DFT results

formula, symmetry, system, method, remark, result, experimental value
BaGa2Pd3, "P6/mmm, No. 191", "Pd-site Zn, 1 in 18", r2SCAN, -, substitution energy 1.5 eV, -
SrVO3, P21/m, "(010) surface, 4.0 Å film", PBEsol+DMFT, -, largest lasting moment of a d shell in the paramagnet 0.974 μB; largest instantaneous moment of a d shell 1.586 μB, -
Cd5MgTe6, "P2, No. 3", "Cd-site Bi (site 3 of 3), 1 in 10", r2SCAN, -, theoretical widest gap near the Fermi level 1.077 eV; theoretical gap between filled and empty levels 0.000 eV, -
CdO6Zn5, "C222, No. 21", "O-site N (next to 1 Cd and 3 Zn), 1 in 12", PBEsol, -, net spin moment of the cell 0.978 μB, -
Nb4AlSiC2, P-6m2, "In substituting for Si, 1 in 4", PET-OMAD-S (machine-learned potential), -, substitution energy 1.1 eV, -
BaCdS2(001), "Pnma, No. 62", 20.7 Å film, r2SCAN, -, ionization energy 6.1 eV, -
Zn2CuGaS4, I-42m, -, HSE12s, -, volume 20 Å³/atom, "volume 19.03 Å³/atom (299 K, diffraction)"
AsBr6CdTl, "P312, No. 149", "neutral Br interstitial, 27-atom cell, from the pure elements", PBEsol, -, formation energy 0.9 eV, -
Ti4IrAu, P4/mmm, -, BLYP, -, density of states within about 0.2 eV of the Fermi level 0.523 states/eV per atom, -
BiCa2Sb, "R3m, No. 160", -, PET-OMat-S (machine-learned potential), -, formation energy -0.8 eV/atom, -
C2Nb2Ta, "R-3m, No. 166", "Nb-site vanadium, 1 in 14", PBEsol, -, density of states within about 0.4 eV of the Fermi level 0.417 states/eV per atom, -
Ga6SSe5, "Cm, No. 8", "2D slab, 2 layers", HISS, doubtful, hole mass (harmonic mean over directions) 4.012 m_e, -